First-principles data

zinc-blende HgSe (F4̄3m, no. 216), -2% biaxial strain in the (111) plane by MS1 → average volume per atom 29 A^3/atom [experiment: unstrained HgSe (F-43m): volume = 28.07 Å³/atom (diffraction)]
Ba4BiTeSBr (I-4m2) by r²SCAN0 → average volume per atom 41 A^3/atom
rock-salt SrS (Fm-3m), -0.8% uniaxial strain along [111] by r2SCAN → average volume per atom 28 A^3/atom [experiment: unstrained SrS (Fm-3m): volume = 27.27 Å³/atom (diffraction)]
Li₂CdSiSeTe₃ (Cm, no. 8) by r²SCAN0+SOC → average volume per atom 28 A^3/atom